At the DFT-r2SCAN level, Ca1 Mn1 O2 (P4/mmm, #123) (1/1 SL) (remark: not the ground state) shows a maximum site-projected spin moment of 4.550 μ_B. At the DFT-HSE06 level, Ce1 Cu1 O1 S1 (P4/nmm, #129) shows a maximum site-projected spin moment of 0.958 μ_B. At the DFT-PBEsol level, O1 S1 Te2 U2 (P2_1/m, #11) (2/2 SL) shows a maximum site-projected spin moment of 2.070 μ_B. According to DFT-r2SCAN, MnZnMo2O8 (P-1) (2 + 2 superlattice) has a maximum site-projected spin moment of 4.371 μ_B. At the mTASK level, Mg1 Mn1 O8 W2 (P-1, #2) (2/2 SL) (remark: not the ground state) shows a maximum site-projected spin moment of 4.651 μ_B. According to mTASK, Mn1 O4 W1 (Cmcm, #63) (remark: not the ground state) has a maximum site-projected spin moment of 4.670 μ_B. Measurements on Mn1 O4 W1 (wolframite, monoclinic P2/c) find an ordered moment of 4.5 μB (for Mn, 9 K, neutron diffraction). According to HSE12s, As2 Ca2 Eu2 O1 (I4/mmm, #139) (1/1 SL) has a maximum site-projected spin moment of 6.945 μ_B. According to HSEsol, Cl2 Eu2 F1 H1 (P-4m2, #115) (1/1 SL) has a maximum site-projected spin moment of 6.728 μ_B. At the DFT-HSE06 level, Eu2Li2Te2HF (P-4m2) (1 + 1 superlattice) shows a maximum site-projected spin moment of 6.717 μ_B. According to WC, Zr2Ti2Mn3Rh (P4/mmm) (4 + 4 superlattice) (remark: doubtful: the result may owe much to the strain of another method's geometry) has a maximum site-projected spin moment of 2.833 μ_B. At the TASK level, BaSrEuBi2 (P2/m) (1 + 1 superlattice) shows a maximum site-projected spin moment of 6.665 μ_B. According to TM, Ca1 Ce3 S4 (Cmmm, #65) has a maximum site-projected spin moment of 0.890 μ_B.